First-principles data

PET-OMat-S (machine-learned potential) predicts that LiNbTeO6 [R3] has a softest optical mode frequency at q = 0 (negative if unstable) of 159.1 cm-1. WC predicts that TiZrMoSi6 [P2] has a mean density of states in a window of roughly ±0.2 eV centred on EF of 0.270 states/eV per atom. PBEsol gives K4PbI6 [Pbam] a longest Pb–neighbour distance in the first coordination sphere of 3.219 angstrom. PBEsol predicts that a 2D sheet of ZrSnSSe3 (+3.6% uniaxial strain along a shortest lattice vector) (remark: doubtful) has a work function φ of 6.1 eV. r²SCAN gives cubic Ag2O [Pn-3m] (+2.4% shear strain between [001] and [110]) a theoretical Eg (direct) of 0.223 eV. As measured, unstrained Ag2O (Pn-3m) has a band gap of 1.2 eV (300 K). PBEsol gives LaAlH6 [R-3m] (+0.5% biaxial strain in the (0001) plane) a relative change in the (0001) interplanar spacing of -0.068 %. PET-OMAD-S (machine-learned potential) gives AgCu2Sn [P-6m2] (+1.6% biaxial strain in the (0001) plane) an atomic volume of 18 Å³ per atom. PET-OMat-S (machine-learned potential) gives La4FeCuO8 [Cmmm] (+1.6% biaxial strain in the (010) plane) an atomic volume of 15 Å³ per atom. PBEsol predicts that Ru2Co3Ni3 [P4mm] has a net magnetization of 0.6 μB/atom. RPBE gives zinc-blende Sn0.5Ge0.5 (+3% biaxial strain in the (001) plane) a mean density of states in a window of roughly ±0.2 eV centred on EF of 0.089 states/eV per atom, a strain energy Es of 11.47 meV atom⁻¹ and an average of the two in-plane principal stresses (tension taken as positive) of 1.912 GPa. PBE+D3(BJ) gives TiPtS4 [P2/m] an a of 5.444 angstrom, a unit cell dimension b of 3.477 angstrom, a cell parameter along the c axis of 5.763 angstrom, a mass density of 5.653 g/cm^3, an average nearest-neighbor distance of 2.405 angstrom and an interaxial angle β in the conventional cell of 91.81 degrees. HSE06 gives KAlTi2O6 [P4/mmm] (on the lattice of KScTi2O6) a theoretical Eg (direct) of 2.421 eV. CHGNet 0.3.0 (machine-learned potential) predicts that Sr3HfVO7 [I4mm] (remark: without LO-TO splitting) has an ω_max(Γ) of 634 cm-1. PBEsol gives In2HfSiO7 [Cm] an E_form of -2.5 eV per atom. PBE+D3(BJ) predicts that ordered MoTe0.75S1.25 [Cm] (-0.5% biaxial strain in the (100) plane) has a harmonic average of the effective mass of holes over crystal directions of 1.924 m₀, a strain energy Es of 0.778 meV atom⁻¹ and an average of the two in-plane principal stresses (tension taken as positive) of -1.109 GPa. rSCAN predicts that AuIn [P4/mmm] has a mean density of states in a window of roughly ±0.2 eV centred on EF of 0.262 states/eV per atom and an average vF of 13.61 10⁵ m/s. PBEsol gives Al3NP2 [C222] (-1% uniaxial strain along [100]) a strain energy Es of 0.566 meV atom⁻¹ and a uniaxial stress (tension positive) of -1.070 GPa. PBE predicts that CoZnO2 [P3m1] (+1.5% biaxial strain in the (0001) plane) (remark: not the ground state) has a net magnetization of 0.8 μB/atom. WC gives WP [Fm-3m] (at 10 GPa) a mean density of states in a window of roughly ±0.2 eV centred on EF of 1.004 states/eV per atom. PBE gives τ-boride Zr2Co21B6 an atomic volume of 10 Å³ per atom. As measured, it has a volume of 10.26 Å³/atom (diffraction). PET-OMat-S (machine-learned potential) predicts that RuCoIrSi6 [Imm2] has a softest optical mode frequency at q = 0 (negative if unstable) of 98.29 cm-1. GW (G0W0 from PBE) predicts that Tl3AsS3 [R3m] (+2.25% shear strain between [0001] and [11-20]) has a theoretical energy gap of 1.3 eV. PBE predicts that Zr5C2N3 [C2/m] has a smallest first-neighbour distance of nitrogen of 2.307 angstrom and a longest N–neighbour distance in the first coordination sphere of 2.353 angstrom. r²SCAN gives K4CrPtF12 [R-3m] (remark: doubtful) a mean density of states in a window of roughly ±0.4 eV centred on EF of 0.219 states/eV per atom and a spin polarization around the Fermi energy of 85.07 %.